otavite (CdCO3) [R-3c, #167] was studied in PBEsol, where its atomic volume equals 11 Å3/atom. In the lab, it shows a volume of 11.39 Å³/atom (diffraction).
α-SnS was studied in rVV10, where its atomic volume equals 26 Å3/atom. As measured, it has a volume of 24.54 Å³/atom (diffraction).
Within vdW-DF3-opt2, alabandite (MnS) is found to have a formation enthalpy of -0.6 eV/atom. As measured, it has a formation enthalpy of -51.2 kcal/mol (α, 298 K).
Within PBEsol, AgAsSe2 [R-3m, #166] is found to have an atomic volume of 21 Å3/atom. In the lab, it shows a volume of 22.54 Å³/atom (diffraction).
the barium zinc fluoride BaZnF4 [Cmc2_1, #36] was studied in PBE0, where its calculated E_gap equals 7.8 eV.
Within r2SCAN, Pb4Ga4GeS12 [P-42_1c, #114] is found to have an E_coh of 3.68 eV/atom.
antifluorite Li2S [Fm-3m, #225] was studied in SCAN, where its a-axis length equals 5.682 Å. Experimentally, Li2S (Fm-3m) has a = 5.72 Å (anti-fluorite, 298 K).
Within r²SCAN+D4, 8H hexagonal perovskite LiBa4Ta3O12 is found to have an a-axis length of 5.787 Å and a unit cell dimension c of 19.102 Å. Experimentally, it has a = 5.802, c = 19.085 Å (diffraction).
Within PBEsol, cubic SrTiO3 [Pm-3m] is found to have an optical permittivity ε_opt of 6.31. Measurements on it find an electronic permittivity of 6.1 (from refractive index squared).
Within HSE06, claudetite (As2O3) [P2_1/c, #14] is found to have a calculated minimum direct band gap of 5.62 eV. In experiments on As2O3 (P21/c), the band gap is 4.0 eV (monoclinic).
Within PBEsol, the sodium chloride NaCl is found to have a calculated E_gap of 5.0 eV. In experiments on it, the band gap is 8.8 eV (cubic).
the cesium bismuth selenide CsBi3Se5 [Pnma, #62] was studied in PBE, where its a-axis length equals 23.232 Å and its unit cell dimension c equals 12.584 Å. In experiments on it, a = 22.74, b = 4.171, c = 12.472 Å (293 K, diffraction, on the paper's own axes).